SevenNet-0+D3(BJ) (machine-learned potential) run on LaYBiSc3O9 (Cm) finished: highest phonon frequency at q = 0 for the cell used in the calculation = 621.6 1/cm, E_mix (ref. LaY2Sc3O9 and LaBi2Sc3O9, both Cm) = -1.943 meV atom⁻¹
PBEsol+D3(BJ) run on As1 I1 Te1 (P21/m, monoclinic), sheet, thickness of 3 layers finished: ionization potential = 5.42 eV
r²SCAN run on Fe1 La2 Li1 O6 (R-3, rhombohedral), K-on-La substitution (K_{La}), site fraction 1/8 (remark: not the ground state) finished: lattice constant a = 5.444 angstrom, unit-cell parameter c = 13.13 angstrom, ⟨dNN⟩ (dopant site, 9-fold coordination) = 2.754 angstrom, relative change in volume per atom = 0.202 %
r2SCAN+rVV10 run on Ga4 Pt13 Y6 (Im-3m, cubic) finished: electronic DOS in a window of about ±0.4 eV centered on the Fermi energy = 0.349 states/eV per atom
HSE06 run on Cu2 Mg1 Sc1 (110) (Fm-3m, cubic), d_slab = 4.5 Å finished: electronic DOS in a window of about ±0.2 eV centered on the Fermi energy = 0.789 states/eV per atom
r²SCAN run on Mg2Zn2S3Se (R3m), Li substituting for Zn (next to 4 S), 1 in 8 (remark: doubtful: the moment doesn't fit the electron count, so bands are partly filled on this k-mesh) finished: net μ_spin per cell = 0.555 μB, largest local spin magnetic moment μ_spin = 0.050 μB
HSE12s run on Co1 Ru1 Si3 V1 (R3m, rhombohedral), Pt-on-Ru substitution (Pt_{Ru}), site fraction 1/4 finished: electronic DOS in a window of about ±0.4 eV centered on the Fermi energy = 0.379 states/eV per atom
HSE06 run on Mn1 Mo1 V1 W1 (F-43m, cubic) finished: calculated energy separation between the highest filled and lowest empty states = 0.045 eV
LDA run on ordered Zr1.5Ti0.5CSn (P3m1, trigonal), neutral Zr monovacancy (V_{Zr}) (site 2 of 3), 32-atom supercell, elemental reference states (remark: doubtful: it includes the strain energy of another functional's geometry) finished: formation energy = 4.67 eV
HSE06 run on Al1 As7 Ga3 In3 (P1, triclinic), neutral As antisite on the In site (As_{In}) (site 2 of 3), 28 atoms per supercell finished: calculated largest gap near EF = 0.387 eV, calculated energy separation between the highest filled and lowest empty states = 0.387 eV
PBEsol run on InAu2Sb (P4/mmm) finished: incompressibility = 88 GPa
sX-LDA run on Ba2 F1 In1 O3 (100) (P4/nmm, tetragonal), d_slab = 8.3 Å finished: calculated Eg = 2.53 eV; vs experiment: bulk Ba2 F1 In1 O3 (P4/nmm): band gap = 4.28 eV (powder, diffuse reflectance)
HSE06 run on Hf4 Mo1 Pd3 (P4/mmm, tetragonal) finished: electronic DOS in a window of about ±0.2 eV centered on the Fermi energy = 0.671 states/eV per atom
BEEF-vdW run on CoGe (Pnma), (100) surface, 8.0 Å film finished: work function φ = 4.86 eV
HSE06 run on Nb3 Ti4 (P21/m, monoclinic) finished: electronic DOS in a window of about ±0.4 eV centered on the Fermi energy = 1.097 states/eV per atom
vdW-DF-C09 run on Zr3GeO8 (I-42m), Mo substituting for Zr (8-fold site), 1 in 6 finished: calculated energy separation between the highest filled and lowest empty states = 0.441 eV
HISS run on Co1 Ni2 Sn4 (R-3m, rhombohedral), Al-on-Ni substitution (Al_{Ni}), 25% Al doping finished: electronic DOS in a window of about ±0.4 eV centered on the Fermi energy = 0.340 states/eV per atom
r2SCAN+rVV10 run on Al1 Co2 Sb1 Ta2 (110) (I-42d, tetragonal), d_slab = 4.1 Å finished: work function φ = 4.37 eV
PET-OMat-S (machine-learned potential) run on Mo3 Ta2 Ti1 (P4/mmm, tetragonal) finished: cell volume per atom = 16.5 Å³ per atom
TPSS run on Co2 Hf1 Si2 V1 (Pmn21, orthorhombic) finished: calculated Eg = 0.00 eV
PBEsol+SOC run on RhNi3 (P63/mmc), (0001) surface, 4.1 Å film (remark: doubtful: it includes the strain energy of another functional's geometry) finished: specific surface energy = 2.17 J m-2
PBEsol run on C1 Si7 (P-4m2, tetragonal), neutral C monovacancy (V_{C}), supercell size: 32 atoms, chemical potential limit: C-rich finished: formation energy = 0.45 eV
PBEsol run on Co2 Ge1 Ru1 Si2 (110) (P4mm, tetragonal), d_slab = 6.1 Å finished: work function φ = 4.87 eV
PET-MAD-S 1.6 (machine-learned potential) run on N1 S1 Sc2 (P63/mmc, hexagonal) finished: polycrystalline shear modulus in the Voigt-Reuss-Hill approximation = 113.0 GPa, Young's modulus E in the Hill approximation = 266.0 GPa, elastic tensor component C11 = 277.4 GPa, elastic tensor component C12 = 61.63 GPa, elastic tensor component C13 = 62.93 GPa, elastic tensor component C33 = 305.8 GPa
r²SCAN run on Ni1 S6 Ta2, neutral S monovacancy (V_{S}) (next to 1 Ni) in a sheet, 27 atoms per supercell finished: work function φ = 5.36 eV
PBEsol run on Nb5 Te1 (Cmmm, orthorhombic) (remark: without LO-TO splitting) finished: highest phonon wavenumber at q = 0 (without LO–TO splitting) = 241 1/cm
LDA (VWN) run on Cr1 Ni4 (101) (I4/m, tetragonal), d_slab = 8.7 Å finished: calculated Eg = 0.00 eV
EAM (force field) run on CoPt (P-3m1), (10-10) surface, 4.6 Å film finished: specific surface energy = 2.21 J m-2
PBEsol run on Ti3GeO8 (P-4m2), Nb substituting for Ti (site 1 of 2), 1 in 12 (remark: doubtful: the k-mesh, or the interpolation on it, may be too coarse) finished: net μ_spin per cell = 0.336 μB, largest local spin magnetic moment μ_spin = 0.035 μB
optB88-vdW run on Hf2CN (R3m), neutral N-on-C antisite, 28-atom cell, from the pure elements (remark: doubtful: it includes the strain energy of another functional's geometry) finished: formation energy = -2.76 eV
PET-OMAD-S (machine-learned potential) run on Au4 La1 Mg2 Zn1 (R-3m, rhombohedral) finished: lowest optical-branch frequency at the BZ center (negative for an imaginary mode) = 39.25 1/cm
r²SCAN run on La2AgBi (P4/mmm), neutral La interstitial, 32-atom cell finished: electronic DOS in a window of about ±0.4 eV centered on the Fermi energy = 0.864 states/eV per atom